Calculated properties

* CdCuAgSiSe$_{4}$ (I-4, No. 82): HSE06+D3 volume 23.1 Å³ per atom
* C2A (Ca$_{2}$Al$_{2}$O$_{5}$) (Ima2, No. 46): r²SCAN (remark: without LO-TO splitting) highest zone-center phonon frequency 825 cm⁻¹
* CuCo2(PO4)2 (P-1): r2SCAN+U formation energy -1.96 eV per atom
* rock-salt titanium(IV) carbide (Fm-3m, No. 225): r²SCAN volume 10.1 Å³ per atom [observed: volume 10.13 Å³/atom (diffraction)]
* Ag2BeSiS4 (#7): r2SCAN+rVV10 shear modulus 24 GPa, Young's modulus 65 GPa
* BiLa$_{3}$O$_{7}$ (Cmcm, No. 63): r²SCAN lattice thermal conductivity in its best direction at 300 K by the Boltzmann equation in r2SCAN 4.10 W/(m K)
* Co$_{3}$C$_{2}$O$_{10}$Se$_{2}$ (C2/m, No. 12): r2SCAN+U calculated least direct gap 2.73 eV
* gallium mononitride (GaN): a calculation of effective masses (r2SCAN on HSE06's structure, without spin-orbit coupling) distance from the electrons' edge to the other spin's 0.00 eV, electrons' distance to the next band at their edge 2.46 eV, holes' least distance to the next band, among the states near their edge 0.00 eV, hole mass in the lightest direction 1.48 mₑ, hole mass in the heaviest direction 1.60 mₑ, distance from the holes' edge to the other spin's 0.00 eV [observed: hole mass 0.6 m_e (300 K)]
* SnIn$_{2}$Te (I-42d, No. 122): r²SCAN net magnetic moment 0.00 μB per atom
* neodymium oxycyanamide (Nd$_{2}$O$_{2}$(CN$_{2}$)) (P-3m1, No. 164): r²SCAN volume 15.7 Å³ per atom
* In$_{4}$SbS$_{8}$ (F-43m, No. 216): r2SCAN, from the Fermi surface mean plasma frequency 2.05 eV
* silver indium disulfide (AgInS$_{2}$) (P-4m2, No. 115): HSE06 formation energy -0.55 eV per atom
* δ-strontium metasilicate: r²SCAN lattice thermal conductivity in its best direction at 300 K by the Boltzmann equation in r2SCAN 3.14 W/(m K)
* lead diformate (Pb(HCO$_{2}$)$_{2}$) (P2$_{1}$2$_{1}$2$_{1}$, No. 19): r2SCAN, static, by perturbation theory largest static d for like polarisations 0.16 pm/V, powder-averaged static d 0.12 pm/V
* KGaSb4 (Pnma): phonons at Γ and the response to a field (r2SCAN) static permittivity, as AMSET was given it 13.6, polar phonon's effective energy 14 meV
* Ba2NiReO6 (Fm-3m): r2SCAN, quasi-harmonic to first order mean linear thermal expansion at 300 K by r2SCAN 11.3 10⁻⁶/K, mean linear thermal expansion from 300 to 1000 K by r2SCAN 12.3 10⁻⁶/K, mean Grüneisen parameter at 300 K by r2SCAN 1.79, thermal pressure coefficient at 300 K by r2SCAN 4.82 MPa/K